Computed values

With DFT-r2SCAN, we obtain for LiV2O4 spinel (starting from the Fd-3m phase) (remark: doubtful: it includes the strain energy of another functional's geometry) a formation energy from the elements of -2.63 eV per atom. Calculations on CoAl3 [P4/mmm] with DFT-PBEsol yield a V/N of 13.9 Å^3/atom. With DFT-PBE, we obtain for As1 Bi1 Ga1 In1 [Pmm2, orthorhombic] (biaxially strained by +1.2% in the (100) plane) an a-axis lattice constant of 4.360 angstrom, a cell length b of 4.527 angstrom, a c of 6.459 angstrom, a volumetric mass density of 6.100 g/cm³, a mean nearest-neighbour distance of 2.669 angstrom and a smallest first-neighbour distance of arsenic of 2.585 angstrom. Experimentally, unstrained Cr1 O2 Pd1 (delafossite, paramagnetic, R-3m) has a band gap of 0 eV (metallic, no gap). With DFT-r2SCAN, we obtain for Cr1 O2 Pd1 [C2/m, monoclinic] (+3% [010] uniaxial strain, lateral dimensions fixed) a calculated band gap Eg of 0.00 eV. Calculations on Sn3Ge4Si3 [Cm] (-1% biaxial strain in the (001) plane) with DFT-r2SCAN yield a V/N of 24.7 Å^3/atom. With SevenNet-0 (machine-learned potential), we obtain for Br1 Ge1 I2 K1 [P4/mmm, tetragonal] a second-order elastic constant C44 of 6.77 GPa, an isotropic Poisson ratio (VRH) of 0.277, a speed of sound (longitudinal, polycrystalline) of 2.870 km/s, an aggregate shear-wave velocity VS of 1.595 km/s and a Debye temperature from elastic constants of 156.3 K. Calculations on VWS2Se2 [P-6m2] (on the lattice of TaWS2Se2) with DFT-r2SCAN yield a calculated band gap Eg of 0.00 eV. Calculations on Ta2NbSi6 [C222] (at 7.5 GPa) with DFT-PBE yield an a-axis lattice constant of 4.740 angstrom, a cell length b of 8.214 angstrom, a c of 6.532 angstrom, a volumetric mass density of 8.140 g/cm³, a mean nearest-neighbour distance of 2.554 angstrom and a smallest first-neighbour distance of tantalum of 2.589 angstrom. In the lab, MoSeS (P3m1) shows a band gap of 1.96 eV (film, 1 layer, 13 K, scanning tunnelling spectroscopy). With HSE06@PBE, we obtain for molybdenum sulfide selenide [P-3m1, trigonal] (under uniaxial strain of -1.5% in the [11-20] direction) a calculated band gap Eg of 1.19 eV. With DFT-r2SCAN, we obtain for InAlAs2 [P-3m1] (on the lattice of GaAlAs2) an average DOS within approximately ±0.2 eV of the Fermi level of 0.235 states/eV per atom and an avg. Fermi velocity vF of 6.582 10⁵ m/s. Experiment gives AgCl (Fm-3m) a volume of 21.33 Å³/atom (diffraction). Calculations on TlI-type AgCl [Cmcm] with DFT-r2SCAN yield a V/N of 20.4 Å^3/atom. Calculations on Bi2 Cr1 Ni1 O6 [C2/c, monoclinic] with DFT-r2SCAN yield a magnetic moment per atom of 0.40 Bohr magnetons per atom. Calculations on InB2As3 [P3m1] with DFT (LDA) yield a V/N of 17.1 Å^3/atom. Calculations on ordered Hf0.6Zr0.4N [Immm, orthorhombic] (biaxially strained by -1% in the (100) plane) with PET-OMAD-S (machine-learned potential) yield a V/N of 11.4 Å^3/atom. Calculations on Ge2 Sb1 Sc1 Te5 [P3m1, trigonal] (biaxially strained by -1% in the (0001) plane) with rev-vdW-DF2 yield an a-axis lattice constant of 4.173 angstrom, a c of 17.18 angstrom, a volumetric mass density of 6.088 g/cm³, a mean nearest-neighbour distance of 2.919 angstrom, a smallest first-neighbour distance of antimony of 2.963 angstrom and a distance from antimony to the furthest atom in its first coordination sphere of 3.267 angstrom. With r²SCAN0, we obtain for lead iron tantalate [Fm-3m, cubic] (under uniaxial strain of +2% in the [111] direction) (remark: not the ground state) a magnetic moment per atom of 0.50 Bohr magnetons per atom. Calculations on In5 N2 Sb3 [R3m, rhombohedral] with DFT-PBEsol yield a V/N of 25.8 Å^3/atom. Calculations on B1 hafnium nitride with rSCAN yield an average DOS within approximately ±0.2 eV of the Fermi level of 0.289 states/eV per atom and an avg. Fermi velocity vF of 11.37 10⁵ m/s. Calculations on C2 Si1 Ta1 [P3m1, trigonal] with SCAN (remark: doubtful: it includes the strain energy of another functional's geometry) yield a formation energy from the elements of 0.39 eV per atom. Calculations on MnFeGe [P63/mmc] (+1% biaxial strain in the (0001) plane) with LAK yield a calculated band gap Eg of 0.00 eV. Calculations on K1 La1 O6 Ti2 [Amm2, orthorhombic] with DFT-PBE yield a V/N of 12.3 Å^3/atom. With PET-OMAD-S+D3(BJ) (machine-learned potential), we obtain for Bi2 Sb2 Se3 Te3 [R3m, rhombohedral] (under uniaxial strain of -1% in the [11-20] direction) an elastic strain energy of 0.386 meV per atom and a longitudinal stress in uniaxial tension (+) or compression (−) of -0.422 GPa. Calculations on Mn1 Ni1 P1 [Pnma, orthorhombic] with DFT-PBE yield an average DOS within approximately ±0.4 eV of the Fermi level of 0.583 states/eV per atom, a spin polarization P close to the Fermi level of -43.85 % and a maximum site-projected spin moment of 2.344 μ_B. With DFT-PBE, we obtain for potassium hexabromostannate [P21/c, monoclinic] a V/N of 36.4 Å^3/atom. Measurements on CuCl (F-43m) find a band gap of 3.4 eV (direct). With GW (G₀W₀@PBE), we obtain for zinc-blende CuCl [F-43m] (started as R3m) a calculated band gap Eg of 1.69 eV. Calculations on Al2 Ca1 Si2 [P-3m1, trigonal] with optB88-vdW yield an average DOS within approximately ±0.2 eV of the Fermi level of 0.124 states/eV per atom. With DFT-PBE, we obtain for AuB3O6 [C2] (on the lattice of LaB3O6) a mean nearest-neighbour distance of 1.457 angstrom and a mean Au-site bond distance (CN = 6) of 2.351 angstrom. In experiments on GaAs (F-43m), the formation enthalpy is -74.1 kJ/mol (zincblende, 298.15 K). Calculations on zincblende gallium arsenide [F-43m, cubic] with PET-OMat-S (machine-learned potential) yield a formation energy from the elements of -0.33 eV per atom. Calculations on Ge3 Ni3 Pd1 Si1 [Pm, monoclinic] with DFT-r2SCAN yield an average DOS within approximately ±0.2 eV of the Fermi level of 0.292 states/eV per atom. Calculations on Pr3LaCo8P8 [P4/mmm] with DFT-PBE yield an a-axis lattice constant of 3.800 angstrom and a c of 21.73 angstrom. With DFT-PBE, we obtain for Ge2 Si2 Ti3 Zr1 [Pmm2, orthorhombic] an a-axis lattice constant of 3.748 angstrom, a cell length b of 7.527 angstrom, a c of 4.663 angstrom, a volumetric mass density of 5.506 g/cm³, a mean nearest-neighbour distance of 2.645 angstrom and a smallest first-neighbour distance of zirconium of 2.740 angstrom. In the lab, SrTiO3 (Pm-3m) shows a highest zone-centre phonon of 544 cm⁻¹ (cubic perovskite, single crystal, 300 K, infrared ellipsometry). With DFT (LDA), we obtain for cubic strontium titanate [Pm-3m, cubic] (remark: without LO-TO splitting) a highest Γ-point phonon frequency of 559 cm⁻¹.